First-principles data

Q: What does r²SCAN give for Cu3IrO5 [P2_1/c, monoclinic]?
A: The largest local moment is 0.57 μB, the magnetization is 0.00 T and the lowest energy among non-FM spin configurations, referenced to FM is -42 meV per magnetic atom.

Task: estimate the r²SCAN result for BaBiCuF7 [P-1].
Answer: ρ_calc 6.28 g/cm³, decomposition energy ΔEd (compound minus competing phases) 8 meV per atom and cohesion energy 4.31 eV per atom

Task: estimate the r²SCAN result for VW2 [Fmmm].
Answer: total magnetic moment per atom 0.0 μB per atom

Q: What does r2SCAN+rVV10 give for Ru2Se4Sn [P2_1/c, monoclinic]?
A: The total magnetic moment per atom is 0.0 μB per atom.

Q: What does r2SCAN+rVV10 give for AgAs3Th4 [Pm-3m, cubic]?
A: The total magnetic moment per atom is 0.0 μB per atom.

Q: What does r²SCAN give for AuGa3PtZn [P4/nmm, tetragonal]?
A: The total magnetic moment per atom is 0.0 μB per atom.

Task: estimate the r2SCAN+rVV10 result for antimony sulfide [R-3m, rhombohedral].
Answer: total magnetic moment per atom 0.0 μB per atom

Task: estimate the r²SCAN result for C2In3 [P4/mmm, tetragonal].
Answer: total magnetic moment per atom 0.0 μB per atom

Q: What does r²SCAN give for Mo2O5Si [R32, rhombohedral]?
A: The largest local moment is 0.58 μB, the magnetization is 0.00 T and the lowest energy among non-FM spin configurations, referenced to FM is -5 meV per magnetic atom.

Task: estimate the r2SCAN+U+rVV10 result for BiCrGeO5 [P2_1/c, monoclinic].
Answer: ΔHf -1.9 eV per atom

Task: estimate the r2SCAN+U result for VO2(M1) [P21/c] (remark: the magnetic order is undecided).
Answer: largest local moment 0.82 μB, magnetization 0.39 T and lowest energy among non-FM spin configurations, referenced to FM 0.4 meV per magnetic atom

Q: What does r2SCAN+rVV10 give for NbSn2Bi [C2/m]?
A: The total magnetic moment per atom is 0.0 μB per atom.

Q: What does r2SCAN+rVV10 give for CrIr2O7 [Cmmm, orthorhombic]?
A: The V/N is 11 Å3/atom.

Task: estimate the r²SCAN result for Fe3LiMg2Te6 [P-31m, trigonal].
Answer: elastic shear modulus 19 GPa and modulus of elasticity in tension 50 GPa

Q: What does r²SCAN give for C4Fe3Mn5 [Amm2, orthorhombic]?
A: The total magnetic moment per atom is 0.0 μB per atom.

Task: estimate the r²SCAN result for As5Ba2La2Nb [P2_1/m, monoclinic].
Answer: ρ_calc 5.21 g/cm³, decomposition energy ΔEd (compound minus competing phases) 233 meV per atom, cohesion energy 4.45 eV per atom and DOS at the Fermi level 0.09 per eV per atom

Task: estimate the GGA-PBEsol result for tetrairon nitride [I4/mmm, tetragonal].
Answer: K0 198 GPa
In experiments on Fe4N (Pm-3m), the bulk modulus is 155 GPa (high-pressure X-ray diffraction at room temperature).

Task: estimate the r²SCAN result for Ba10Ni5O17 [Immm, orthorhombic].
Answer: V/N 16 Å3/atom

Task: estimate the r2SCAN+rVV10 result for GaGeSb [Imma].
Answer: K0 54 GPa

Q: What does r²SCAN give for Al2FeGe [Pna2_1, orthorhombic]?
A: The ρ_calc is 5.24 g/cm³, the cohesion energy is 3.98 eV per atom and the DOS at the Fermi level is 0.293 per eV per atom.

Q: What does r2SCAN+U give for BaCoInO4 [P1, triclinic]?
A: The ρ_calc is 6.65 g/cm³ and the decomposition energy ΔEd (compound minus competing phases) is 54 meV per atom.

Q: What does r²SCAN give for Cu2Y [P6/mmm, hexagonal]?
A: The V/N is 18 Å3/atom.
When Cu2Y (Imma) is measured, the volume is 18.07 Å³/atom (diffraction).

Q: What does r²SCAN give for β-PtO2 [Pnnm]?
A: The total magnetic moment per atom is 0.0 μB per atom.

Task: estimate the r²SCAN result for a Lu2OsReRu8Sn5Ta3(100) slab [I-4m2, tetragonal].
Answer: workfunction 4.3 eV

Q: What does r²SCAN give for MoNb2O6 [P4_2/n, tetragonal]?
A: The theoretical Eg is 0.4 eV.

Q: What does r2SCAN+rVV10 give for GeI2Sb6 [P-3m1, trigonal]?
A: The elastic shear modulus is 15 GPa and the modulus of elasticity in tension is 38 GPa.

Task: estimate the r²SCAN result for the (113) surface of ScRe2CoB3 [Cmcm].
Answer: specific surface energy 2.5 J/m2

Task: estimate the r2SCAN+rVV10 result for InScSe3 [P2_1/m, monoclinic].
Answer: V/N 26 Å3/atom

Q: What does r2SCAN+U+rVV10 give for a Cl6Cs4Mn(101) slab [P4/mnc, tetragonal] (remark: perhaps lowered by a distortion)?
A: The specific surface energy is 0.2 J/m2.

Task: estimate the GGA-PBEsol result for BaMg2P2 [I4/mmm, tetragonal] (compare: structure).
Answer: V0 (PBEsol) 23.28 Å3/atom and E_form at the PBEsol level -0.928 eV per atom

Q: What does GGA-PBEsol give for a GeNb2V3(20-25) slab [R-3m, rhombohedral]?
A: The specific surface energy is 2.7 J/m2.

Task: estimate the r²SCAN result for the (11-20) surface of Be5BO5N [P3m1].
Answer: VBM depth below vacuum 5.8 eV